First-principles data

## orthorhombic ZnGaSnSb₃ in Imm2
r2SCAN+rVV10 results
volume per atom: 30.3 Å³/atom

## Cs5I4Cl in Immm
r2SCAN+rVV10 results
volume per atom: 53.3 Å³/atom

## rhombohedral CaPtO₃ in R3̄
r2SCAN results
volume per atom: 12.7 Å³/atom
lab value: CaPtO3 (Cmcm): volume 11.40 Å³/atom (diffraction)

## orthorhombic SrCaCdP₂ in Cmc2₁
r2SCAN+rVV10 results
volume per atom: 24.6 Å³/atom

## K2RhPu3O12 in P1
r2SCAN+U results
volume per atom: 17.4 Å³/atom

## orthorhombic Sr₄NiRuO₈ in Cmmm
r2SCAN+U results
volume per atom: 13.4 Å³/atom

## TlPdSe in C2/m
r2SCAN+rVV10 results
volume per atom: 24.0 Å³/atom

## triclinic C₈H₁₈Cl₄Si₂ in P1̄
r2SCAN+rVV10 results
volume per atom: 11.2 Å³/atom
lab value: volume 11.92 Å³/atom (150 K, diffraction)

## monoclinic CsCu₂AuS₂ in C2/m
r2SCAN+rVV10 results
volume per atom: 26.7 Å³/atom

## cubic TiVMnFe in F4̄3m
r2SCAN results
volume per atom: 13.3 Å³/atom

## orthorhombic CsTlCu₂I₄ in I222
r2SCAN+rVV10 results
volume per atom: 39.0 Å³/atom

## monoclinic K₂YPuTe₄ in P2/m
r2SCAN+rVV10 results
volume per atom: 35.8 Å³/atom

## Mg3Sn7 in C2/m
r2SCAN results
volume per atom: 25.1 Å³/atom

## monoclinic Gd₄Se₃S₄ in C2/m
r2SCAN+rVV10 results
volume per atom: 26.1 Å³/atom

## orthorhombic UAm₂N₄ in Pbam
r2SCAN results
volume per atom: 14.8 Å³/atom

## tetragonal Rh₂TaGa in I4/mmm
r2SCAN results
volume per atom: 14.7 Å³/atom

## monoclinic Mg₂Ag₃Zn₂ in C2/m
r2SCAN results
volume per atom: 16.7 Å³/atom

## trigonal LiPuBe₂H₈ in P3̄
r2SCAN results
volume per atom: 9.1 Å³/atom

## monoclinic NaGaTeSe in Cc
r2SCAN+rVV10 results
volume per atom: 28.7 Å³/atom

## orthorhombic Hf₄BC₂ in Cmcm
r2SCAN results
volume per atom: 14.3 Å³/atom

## rhombohedral Y₃Rh₂Ir₇ in R3̄m
r2SCAN results
volume per atom: 17.4 Å³/atom

## SrRhAl4 in Pmma
r2SCAN results
volume per atom: 19.8 Å³/atom

## Na2NiMnO4 in P2/m
r2SCAN+U results
volume per atom: 10.1 Å³/atom

## monoclinic CsLiCeCl₅ in C2/c
r2SCAN+U results
volume per atom: 34.5 Å³/atom

## monoclinic Eu₂UO₅ in C2/c
r2SCAN results
volume per atom: 15.5 Å³/atom

## orthorhombic Sc₆SiTe₂ in Pnma
r2SCAN results
volume per atom: 22.9 Å³/atom

## NiCo(TeO3)2 in C2
r2SCAN+U results
volume per atom: 14.3 Å³/atom

## triclinic C₆H₅AsN₂S₂ in P1̄
r2SCAN+rVV10 results
volume per atom: 12.5 Å³/atom
lab value: volume 12.93 Å³/atom (93 K, diffraction)

## triclinic C₂₂H₃₆F₈I₂N₂O₂ in P1̄
r2SCAN+rVV10 results
volume per atom: 9.5 Å³/atom

## monoclinic KLiPdF₅ in C2/c
r2SCAN results
volume per atom: 15.1 Å³/atom

## cubic perovskite KUO₃
r2SCAN+U results
volume per atom: 16.0 Å³/atom

## tetragonal LaNdCu₂O₂Te₂ in P4mm
r2SCAN results
volume per atom: 20.2 Å³/atom